Computed values

crystal  space group  system  functional  remark  result  measured
AuSbS2  R-3m  -  r²SCAN  -  density of states within about 0.2 eV of the Fermi energy 0.247 states/eV per atom; average Fermi velocity 6.332 10⁵ m/s  -
B<sub>4</sub>Cr<sub>3</sub>Ga  No. 47  +2.4% biaxial strain in the (001) plane  GGA-PBE  -  density of states within about 0.2 eV of the Fermi energy 0.595 states/eV per atom  -
PtGe2  Pnnm  +1% biaxial strain in the (100) plane, other dimensions held  GGA-PBE  -  density of states within about 0.2 eV of the Fermi energy 0.381 states/eV per atom; strain energy 2.584 meV per atom; mean in-plane stress (negative in compression) 2.284 GPa  -
rock-salt AsIn  -  +1.6% biaxial strain in the (111) plane, other dimensions held  SCAN  -  density of states within about 0.2 eV of the Fermi energy 0.554 states/eV per atom; average Fermi velocity 8.359 10⁵ m/s; strain energy 5.168 meV per atom; mean in-plane stress (negative in compression) 2.406 GPa  -
Al4TeSeP2  Fmm2  at 6 GPa  GGA-PBEsol  -  density of states within about 0.2 eV of the Fermi energy 0.339 states/eV per atom  -
Al<sub>2</sub>Ge  No. 164  -  SCAN  -  density of states within about 0.2 eV of the Fermi energy 0.406 states/eV per atom  -
In<sub>3</sub>Ta<sub>2</sub>  No. 83  -  PW91  -  density of states within about 0.2 eV of the Fermi energy 0.567 states/eV per atom  -
L10 CoPt  No. 123  -  LDA  -  density of states within about 0.2 eV of the Fermi energy 1.216 states/eV per atom; average Fermi velocity 3.704 10⁵ m/s; spin polarization P close to the Fermi level -61.65 %; maximum spin magnetic moment on a single atom 1.831 μB  ordered moment = 1.7 μB (for Co, on a powder)
BaPb  No. 63  -0.8% biaxial strain in the (001) plane  GGA-PBE  -  density of states within about 0.2 eV of the Fermi energy 0.413 states/eV per atom  -
Pb<sub>2</sub>Pd  No. 140  at 0.5 GPa  r²SCAN  -  density of states within about 0.2 eV of the Fermi energy 0.475 states/eV per atom  -
GeNi<sub>3</sub>Pd<sub>3</sub>Si<sub>2</sub>  No. 174  -  WC  -  density of states within about 0.2 eV of the Fermi energy 0.269 states/eV per atom  -
C<sub>5</sub>NbW<sub>4</sub>  No. 187  -  r²SCAN  -  density of states within about 0.2 eV of the Fermi energy 0.242 states/eV per atom  -
Cu2PbNP  P4/mmm  -  LDA (VWN)  -  density of states within about 0.2 eV of the Fermi energy 0.660 states/eV per atom  -
AuZn  Fd-3m  -  r²SCAN  -  density of states within about 0.2 eV of the Fermi energy 0.235 states/eV per atom; average Fermi velocity 14.99 10⁵ m/s  -
WC-type NNb  No. 187  +1.5% shear strain between [0001] and [1-100]  GGA-PBEsol  -  density of states within about 0.2 eV of the Fermi energy 0.120 states/eV per atom; strain energy 1.768 meV per atom; tangential stress 3.560 GPa  -
B2 CuTi  No. 221  started as CsCl type  GGA-PBE  -  density of states within about 0.2 eV of the Fermi energy 1.836 states/eV per atom; average Fermi velocity 2.059 10⁵ m/s  -
PTa  No. 187  -  GGA-PBE  -  density of states within about 0.2 eV of the Fermi energy 0.150 states/eV per atom; average Fermi velocity 4.099 10⁵ m/s  -
tetragonal FeSi<sub>2</sub>  -  -  RPBE  -  density of states within about 0.2 eV of the Fermi energy 0.384 states/eV per atom  -
NbO<sub>6</sub>Sr<sub>2</sub>Ti  No. 123  -1.6% biaxial strain in the (110) plane  WC  -  density of states within about 0.2 eV of the Fermi energy 0.203 states/eV per atom; strain energy 8.926 meV per atom; mean in-plane stress (negative in compression) -7.360 GPa  -
HfSi<sub>4</sub>Ti  No. 38  -  GGA-PBE  -  density of states within about 0.2 eV of the Fermi energy 0.223 states/eV per atom  -
CdMg<sub>2</sub>Pt  No. 194  -  LDA  -  density of states within about 0.2 eV of the Fermi energy 0.451 states/eV per atom  -
HfN<sub>4</sub>Ti<sub>2</sub>Zr  No. 8  +3% uniaxial strain along [010], other dimensions held  GGA-PBE  -  density of states within about 0.2 eV of the Fermi energy 0.413 states/eV per atom  -
Cu2MnGaSe4  I-4  -  LDA  -  density of states within about 0.2 eV of the Fermi energy 0.313 states/eV per atom; spin polarization P close to the Fermi level 99.89 %; maximum spin magnetic moment on a single atom 4.209 μB  -
Cu<sub>2</sub>O<sub>4</sub>SnZn  No. 164  -2.4% biaxial strain in the (0001) plane, other dimensions held  GGA-PBEsol  doubtful  density of states within about 0.2 eV of the Fermi energy 0.431 states/eV per atom  -